First-principles data

rhombohedral MgSiPAs in R3m, no. 160, -3% biaxial strain in the (0001) plane by PBE+D3(BJ) => V/N 21.2 Å³/atom
trigonal Zn$_{2}$NiO$_{3}$ in P$\bar{3}$m1, no. 164 by LDA => maximum spin magnetic moment on a single atom 1.495 μB
tetragonal CaMn$_{2}$Pb$_{2}$ in I4/mmm, no. 139, spins alternating (110) planes by PBE => magnetic moment per atom 0.00 μ_B/atom
tetragonal MoTiPb2O6 in I4/m by PBEsol => V/N 12.3 Å³/atom
rhombohedral In$_{4}$AlP$_{5}$ in R3m, no. 160, +2% uniaxial strain along [0001], other dimensions held by r2SCAN+rVV10 => orientationally averaged effective hole mass (harmonic average) 0.215 m₀
triclinic MnReS$_{4}$ in P$\bar{1}$, no. 2, -2.25% uniaxial strain along [001], other dimensions held by PBE => calculated lowest direct bandgap 0.761 eV
olivine LiCdPO$_{4}$ by PBEsol => conduction-band effective mass 0.45 m₀
trigonal CdZnSSe in P3m1, no. 156, -1.2% biaxial strain in the (0001) plane by PBE => calculated lowest direct bandgap 1.076 eV; vs lab value: Cd0.5Zn0.5S0.5Se0.5 (wurtzite, P63mc): band gap 2.43 eV (film, 300 K, optical transmission)
MnCoPtNi5 in Pmmm, -1.5% biaxial strain in the (001) plane by PBE => DOS within ~0.2 eV of E$_{F}$ 1.260 states/eV per atom, spin polarisation near the Fermi level -43.69 %, maximum spin magnetic moment on a single atom 3.269 μB, strain energy 5.932 meV atom⁻¹, direction-averaged in-plane stress σ$_{ip}$ (positive for tension) -5.420 GPa
rhombohedral AuIn$_{2}$Sn$_{2}$Sb in R3m, no. 160 by r2SCAN => V/N 27.7 Å³/atom
monoclinic MgNb$_{2}$O$_{6}$ (magnesium niobate) in P2/c, no. 13 by PBE => calculated lowest direct bandgap 0.749 eV; vs lab value: MgNb2O6 (Pbcn): optical gap 4.2 eV (single crystal, 15 K, optical absorption edge)
cubic Al$_{3}$InAs$_{4}$ in P$\bar{4}$3m, no. 215 by MS2 => V/N 24.1 Å³/atom
tetragonal TiV$_{4}$Si$_{3}$ in I4/mcm, no. 140, -1.5% biaxial strain in the (001) plane by PBE (remark: doubtful: the average over energy may be far from the value at the Fermi level itself, and can even change the other way) => DOS within ~0.4 eV of E$_{F}$ 0.861 states/eV per atom
orthorhombic YAlO$_{3}$ (yttrium orthoaluminate) in Imma, no. 74, -0.75% uniaxial strain along [001] by HSE06@PBE => calculated lowest direct bandgap 6.355 eV
rhombohedral LuInScAlO$_{6}$ in R3, no. 146 by r2SCAN (remark: doubtful) => orientationally averaged effective hole mass (harmonic average) 2.046 m₀
rhombohedral Pb$_{2}$HfZrO$_{6}$ in R3m, no. 160, +2.4% biaxial strain in the (11-20) plane, other dimensions held by PBE => strain energy 12.73 meV atom⁻¹, direction-averaged in-plane stress σ$_{ip}$ (positive for tension) 5.672 GPa
orthorhombic FeCoB$_{2}$ in Amm2, no. 38, +4.5% shear strain between [001] and [100] by revPBE => DOS within ~0.2 eV of E$_{F}$ 0.611 states/eV per atom, average Fermi velocity 2.136 10⁵ m/s, spin polarisation near the Fermi level -33.19 %, maximum spin magnetic moment on a single atom 1.032 μB
GeSiO4 in Cmmm, +0.75% uniaxial strain along [100] by PBEsol => unit cell dimension a 6.108 Å, unit cell dimension b 6.134 Å, c-axis length 2.778 Å, density 5.256 g/cm^3, average nearest-neighbor distance 1.813 Å, shortest Si–neighbor distance in the first coordination shell 1.796 Å
tetragonal ZnTa$_{2}$O$_{6}$ (zinc tantalate) in P4$_{2}$/mnm, no. 136 by PBEsol => conduction-band effective mass 0.92 m₀
orthorhombic HfTaSiGe in Pmm2, no. 25 by PW91 => DOS within ~0.2 eV of E$_{F}$ 0.468 states/eV per atom
trigonal GaAlCO in P3m1, no. 156, at 10 GPa by PBEsol => V/N 11.3 Å³/atom
Sr2ZrNbO6 in P4/mmm by PBE => V/N 14.0 Å³/atom
orthorhombic AlB$_{2}$N$_{3}$ in Cmc2$_{1}$, no. 36, at 16 GPa by optB88-vdW => V/N 6.9 Å³/atom
Fe2CoPt5 in P4/mmm by r2SCAN+rVV10 (remark: doubtful: it includes the strain energy of another functional's geometry) => formation enthalpy -0.28 eV/atom